Calculated properties

Q: What does GGA-PBE give for Sn₂InRbO₆ [I-42m, #121] (external pressure of 4 GPa)?
A: The volume is 13.1 Å³ per atom.

Q: What does GGA-PBEsol give for ordered Mg₀.₂Zn₀.₈O [I-4, #82] ((001) in-plane biaxial strain of -1%)?
A: The volume is 11.8 Å³ per atom.

Task: estimate the GGA-PBEsol result for bcc Nb.
Answer: density 8.847 g/cm³, mean distance to the nearest neighbour 2.830 Å, lattice constant a 3.267 Å and mean distance from the Nb site to its 8 nearest neighbours 2.830 Å
As measured, Nb (Im-3m) has a density of 8.57 g/cm³ (at STP) and a = 3.301 Å (cubic).

Task: estimate the HSE result for AuH₄CoO₄ [P-1, #2].
Answer: largest spin moment on one atom 1.831 μB

Q: What does rev-vdW-DF2 give for NbWTe4 [P-6m2] (+1% uniaxial strain along [1-100])?
A: The density of states within about 0.2 eV of the Fermi level is 0.578 states/eV per atom, the energy relative to the unstrained cell is 0.715 meV/atom and the uniaxial stress, positive in tension is 1.005 GPa.

Q: What does rev-vdW-DF2 give for Sn2SSeTe2 [P3m1]?
A: The density is 5.988 g/cm³, the mean distance to the nearest neighbour is 2.890 Å, the lattice constant a is 3.958 Å, the lattice constant c is 12.34 Å and the mean distance from the Sn site to its 6 nearest neighbours is 2.981 Å.

Task: estimate the SevenNet-0 (machine-learned potential) result for NiSc₃BC₃ [Cm, #8].
Answer: volume 11.6 Å³ per atom

Task: estimate the GGA-PBEsol result for ZnSiN₂ [P3m1, #156] ((0001) in-plane biaxial strain of +1.2%).
Answer: calculated band gap 0.53 eV

Q: What does HSE06@PBE give for ordered In₀.₇₅Ga₀.₂₅P [Cm, #8] (uniaxial strain ε = +1% along [001])?
A: The calculated band gap is 1.25 eV.
In experiments on In0.75Ga0.25P (P63mc), the band gap is 1.6 eV (nanostructure, 10 K, photoluminescence assigned to band-to-band emission).

Task: estimate the MACE-MPA-0 (machine-learned potential) result for AlInO₃ [Pm-3m, #221].
Answer: bulk modulus 146 GPa

Q: What does mBJ give for B₃N₂P [Imm2, #44] (uniaxial strain ε = +0.8% along [100])?
A: The electron effective mass is 0.38 electron masses.

Task: estimate the GGA-PBEsol result for L12 Fe3Ni [Pm-3m].
Answer: magnetic moment 1.50 μB per atom

Task: estimate the optB86b-vdW result for CaS₃ [Pmm2, #25] (external pressure of 0.5 GPa).
Answer: mean Fermi velocity 13.15 10⁵ m/s

Q: What does HSE give for LiTaO3 [P4/mbm]?
A: The calculated smallest direct gap is 4.190 eV.
When LiTaO3 (R3c) is measured, the smallest direct gap is 4.9 eV (298 K).

Q: What does r²SCAN give for CsCNS [Pnma] (-0.5% biaxial strain in the (001) plane)?
A: The hole mass (harmonic mean over directions) is 3.907 m_e.

Q: What does revPBE give for YSeH [P-6m2, #187] ((0001) in-plane biaxial strain of +0.5%)?
A: The hole mass (harmonic mean over directions) is 0.226 m_e, the energy relative to the unstrained cell is 0.312 meV/atom and the mean in-plane stress, positive in tension is 0.958 GPa.

Task: estimate the GGA-PBEsol result for rocksalt SnSb [Fm-3m, #225] ((001) in-plane biaxial strain of +2.4%, no out-of-plane cell relaxation).
Answer: density of states within about 0.2 eV of the Fermi level 0.486 states/eV per atom, mean Fermi velocity 12.88 10⁵ m/s, energy relative to the unstrained cell 15.13 meV/atom and mean in-plane stress, positive in tension 3.298 GPa

Q: What does r²SCAN+D3(BJ) give for PtTe₂ [P-3m1, #164] (uniaxial strain ε = +1% along [0001])?
A: The volume is 24.9 Å³ per atom.
In experiments on unstrained PtTe2 (P-3m1), the volume is 24.43 Å³/atom (diffraction).

Task: estimate the vdW-DF-C09 result for As₂FeAlO₆ [Pmm2, #25] (remark: doubtful: it includes the strain energy of another functional's geometry).
Answer: formation energy -1.50 eV per atom

Q: What does GGA-PBE give for MgZnO2 [Cm] (+4.5% uniaxial strain along [001])?
A: The longest distance from Zn to its first shell of neighbours is 2.038 Å and the mean transverse strain is -1.474 %.

Q: What does GGA-PBEsol give for AgAl [Cmmm, #65]?
A: The volume is 16.5 Å³ per atom.
In the lab, AgAl (R-3m) shows a volume of 17.18 Å³/atom (diffraction).

Q: What does r²SCAN give for rock-salt LuS [Fm-3m]?
A: The density of states within about 0.2 eV of the Fermi level is 0.401 states/eV per atom, the mean Fermi velocity is 9.716 10⁵ m/s, the shear modulus (Hill average) is 51.83 GPa, the Young's modulus (Hill average) is 134.8 GPa, the elastic constant C11 is 280.7 GPa and the elastic constant C12 is 28.67 GPa.

Task: estimate the PET-OMat-S (machine-learned potential) result for TaRuCu2 [P4/mmm] (remark: without LO-TO splitting).
Answer: highest zone-center phonon 228 cm⁻¹

Q: What does optB88-vdW give for ordered In₀.₂₅Ga₀.₇₅Se₀.₂₅S₀.₇₅ [P3m1, #156] ((0001) in-plane biaxial strain of +0.8%)?
A: The energy relative to the unstrained cell is 0.957 meV/atom and the mean in-plane stress, positive in tension is 0.803 GPa.

Q: What does r²SCAN+SOC give for marcasite FeTe₂?
A: The calculated band gap is 0.39 eV.
Measurements on it find a band gap of 0.35 eV (electrical transport).

Task: estimate the GFN1-xTB (tight binding) result for ordered Ge₀.₅Si₂.₅N₄ [Pm, #6] (uniaxial strain ε = +1% along [010]).
Answer: volume 11.6 Å³ per atom

Task: estimate the r²SCAN result for zincblende GaP [F-43m, #216] ([110], [001] shear strain component = +4.5%).
Answer: lowest optical phonon at the zone centre (negative if imaginary) 358.7 cm⁻¹

Task: estimate the GGA-PBE result for HfZr2Ti2N5 [I4/mmm] (-1.2% biaxial strain in the (110) plane).
Answer: volume 11.0 Å³ per atom

Q: What does GGA-PBE give for AgSe₃ [Im-3m, #229] (remark: doubtful)?
A: The density of states within about 0.2 eV of the Fermi level is 0.469 states/eV per atom and the mean Fermi velocity is 7.386 10⁵ m/s.

Task: estimate the GGA-PBE result for RhHfGe [P-62m, #189] (uniaxial strain ε = -1% along [0001]).
Answer: calculated band gap 0.00 eV

Task: estimate the AM05 result for Ni₃Pt₃Fe₂ [P4mm, #99] (uniaxial strain ε = +1% along [001]).
Answer: magnetic moment 1.14 μB per atom

Q: What does CHGNet 0.3.0 (machine-learned potential) give for WHfN₂ [P-6m2, #187] (uniaxial strain ε = +2.4% along [0001])?
A: The energy relative to the unstrained cell is 7.445 meV/atom and the uniaxial stress, positive in tension is 8.907 GPa.